Computed values

Crystal & Symmetry & Case & Method & Remark & Result & measured \\
\hline
NbMn3Ga2C2 & P3m1 & (11-20)-layered antiferromagnetic order & PBEsol & - & density of states within about 0.4 eV of the Fermi level 0.812 states/eV per atom; largest spin moment on one atom 1.730 μB; energy relative to the ferromagnetic start 84.42 meV per Mn atom & - \\
C4H10NO5Re & Pca21 & - & r²SCAN+D3(BJ) & - & calculated smallest direct gap 4.232 eV & - \\
C13H16Ru & P-1 & at a pressure of 4 GPa & rVV10 & - & lowest optical phonon at the zone centre (negative if imaginary) 60.03 cm⁻¹ & - \\
silver gallium sulfide & P-4m2 & fixed AgGaSe2 cell & HSE06 & - & calculated band gap 1.39 eV & unstrained AgGaS2 (I-42d): band gap 2.7 eV (300 K, thermal gap) \\
pyrochlore gadolinium stannate & - & - & PBEsol & - & largest spin moment on one atom 6.783 μB & ordered moment 6 μB (pyrochlore, for Gd, 0.1 K, powder neutron diffraction) \\
Ge2SnSiO8 & Pmmm & +2% uniaxial strain along [001], other dimensions held & rigid-ion Morse (force field) & - & energy relative to the unstrained cell 5.920 meV/atom; uniaxial stress, positive in tension 9.415 GPa & - \\
BaSi7P10 & P1 & - & PBEsol & - & calculated smallest direct gap 0.663 eV & - \\
AuGaSnSe4 & I-4 & - & r2SCAN & - & energy of formation -0.41 eV/atom & - \\
platinum monoboride & I41/amd & - & HISS & - & density of states within about 0.2 eV of the Fermi level 0.288 states/eV per atom & - \\
C4H9Cl2F3O3PSSb & P21/c & - & optB88-vdW & - & mean electron mass 2.85 m_e & - \\
YPb2TaO6 & I4/m & at a pressure of 6 GPa & PET-OMAD-S (machine-learned potential) & - & volume 13.6 Å³/atom & - \\
ordered Ga0.75Al0.25P0.5Sb0.25As0.25 & P1 & at a pressure of 4 GPa & HSE06 & - & lattice constant a 7.591 Å; lattice constant b 7.603 Å; lattice constant c 7.900 Å; density 4.687 g/cm³; mean distance to the nearest neighbour 2.375 Å; shortest distance from P to its first shell of neighbours 2.324 Å & - \\
HfWN2 & P-6 & (10-10) biaxial strain, ε = -0.8% & MACE-MPA-0 (machine-learned potential) & - & energy relative to the unstrained cell -1.461 meV/atom; mean in-plane stress, positive in tension 0.451 GPa & - \\
Fe3Pt2Co3 & P-4m2 & - & EAM (force field) & - & bulk modulus 177 GPa & - \\
MnNbRh2 & P4/mmm & - & SevenNet-l3i5 (machine-learned potential) & doubtful: it relaxed to a cell whose proportions differ from the given one's by over 8% & volume 15.1 Å³/atom & - \\
WAu4 & I4/m & +2% uniaxial deformation along [100], cell otherwise fixed & PBEsol & - & density of states within about 0.2 eV of the Fermi level 0.998 states/eV per atom; energy relative to the unstrained cell 4.827 meV/atom; uniaxial stress, positive in tension 4.557 GPa & - \\
CsRbSn2O3 & R-3m & [1-100], [0001] shear strain component = +1.2% & LDA & - & mean electron mass 0.23 m_e & - \\
nitrogen & P21 & - & PBEsol+D3(BJ) & - & calculated band gap 6.90 eV & N2 (Pa-3): optical gap 8.5 eV (film, 6 K, VUV absorption) \\
AgCd2AlSe4 & I-42m & - & r2SCAN & doubtful & hole mass (harmonic mean over directions) 0.462 m_e & - \\
KYCoCl6 & P312 & - & HSE06 & - & net moment 0.33 μB/atom & - \\
Ge3Si3N8 & R3 & +3% uniaxial strain along [0001], other dimensions held & GW (G0W0@r²SCAN) & - & calculated band gap 4.64 eV & - \\
Lu2Fe17 & R-3m & - & BEEF-vdW & doubtful: it includes the strain energy of another functional's geometry & energy of formation 0.04 eV/atom & - \\
NaLaZr2O6 & R3 & fixed NaLaTi2O6 cell & r2SCAN & - & hole mass (harmonic mean over directions) 1.792 m_e & - \\
IrSn & R-3m & - & MACE-MPA-0 (machine-learned potential) & - & volume 18.1 Å³/atom & IrSn (P63/mmc): volume 19.05 Å³/atom (diffraction) \\
In3B3As4Sb2 & P3m1 & - & PBEsol & - & volume 22.0 Å³/atom & - \\
silica & P1 & +2% [100] uniaxial strain & Tersoff (force field) & - & volume 18.8 Å³/atom & unstrained SiO2 (P1): volume 14.74 Å³/atom (diffraction) \\
PtLi7 & Fm-3m & - & vdW-DF-cx & - & density of states within about 0.2 eV of the Fermi level 0.349 states/eV per atom & - \\
ordered In0.5Ga0.5BAs2 & P1 & (001) biaxial strain, ε = +1.5% & GW (G0W0@HSE06) & - & calculated smallest direct gap 0.662 eV & - \\
InSH & Pm & - & r²SCAN+D3(BJ) & - & calculated smallest direct gap 2.175 eV & - \\
bismuth niobate & C2/c & (010) biaxial strain, ε = -0.75% & HSE06 & - & volume 13.0 Å³/atom & unstrained BiNbO4 (P-1): volume 13.55 Å³/atom (diffraction) \\
MoTiSnS6 & P3m1 & - & HSE06 & - & density of states within about 0.2 eV of the Fermi level 0.107 states/eV per atom & - \\
Cu2SrSnSe4 & I-42m & at 2 GPa & LDA & - & calculated band gap 0.00 eV & - \\